Calculated properties

HSE06@PBE predicts that N substituting for O (site 1 of 3) in GeSi2O6 in C2 (4.17% N) (remark: doubtful) has a calculated largest energy gap near the Fermi level of 3.081 eV.
DFT-PBE gives InGaAlN3 in #8 a unit cell dimension a of 12.24 angstrom, a b of 3.288 angstrom and a unit-cell edge length c of 7.806 angstrom.
HSE06@PBE gives Pb2SSe in #166 a calculated bandgap energy of 0.57 eV. In the lab, PbS0.5Se0.5 (alloy, Fm-3m) shows a band gap of 0.33 eV (300 K).
HSE06@PBE gives β-Si3N4 (0001) in #176 (7.2 Å film) an E_vac − E_VBM of 6.61 eV.
optB88-vdW gives the (010) surface of Sc2In2AlN5 in Imm2 (4.5 Å film) a calculated minimum direct energy gap of 0.996 eV.
DFT-PBEsol gives a Ta_V center (next to 4 Cr and 4 V) in V3Cr in #225 (1 in 24) a density of states N(E) averaged over approximately E_F ± 0.4 eV of 1.339 states/eV per atom.
DFT-r2SCAN predicts that Sn substituting for Bi in Laves phase CsBi2 in Fd-3m (1 in 16) (remark: doubtful: it includes the strain energy of another functional's geometry) has a ΔE_sub of 0.64 eV.
MS2 predicts that wurtzite CdSe (10-10) (3.8 Å film) has an electron affinity (EA) of 3.74 eV. In experiments on CdSe (P63mc), the electron affinity is 4.95 eV (approximate value).
PBE0@PBE gives fluorite CdF2 (1 1 1) in #225 (19.0 Å film) an electron affinity (EA) of 4.59 eV. When CdF2 (fluorite, Fm-3m) is measured, the electron affinity is 4 eV (single crystal, photoemission yield).
DFT-PBE predicts that Hg2SeS in #115 (remark: doubtful) has a Voigt–Reuss–Hill shear modulus of 13.38 GPa, a Hill-averaged Young's modulus of 36.64 GPa, a Poisson's ratio (Voigt–Reuss–Hill average) of 0.369, a v_L (polycrystal) of 2.959 km/s, a S-wave velocity of the polycrystalline material of 1.348 km/s and a θ_D^el of 147.4 K.
MACE-MPA-0 (machine-learned potential) predicts that a (1 0 1)-oriented surface of khatyrkite (Al2Cu) (9.4 Å film) has a surface formation energy of 1.04 J m-2.
DFT-r2SCAN predicts that Ca2Sc2CP2 in P-6m2 has a unit cell dimension a of 3.936 angstrom and a unit-cell edge length c of 11.59 angstrom.
DFT-PBE predicts that ZrTiNb2N4 (0 1 0) in #12 (6.3 Å film) has a surface formation energy of 2.48 J m-2.
DFT-r2SCAN gives Sr substituting for K in KLiTaNbO6 in R3 (1 in 4) (remark: doubtful) a ΔE_sub of -1.88 eV.
PET-OMat-S+D3(BJ) (machine-learned potential) gives a 2D sheet of InGaSe2 in #156 (2 layers) an energy of cleavage of 0.33 J m-2.
DFT-PBEsol gives GeSiCSn (11-20) in #160 (5.7 Å film) a work function Φ of 4.76 eV.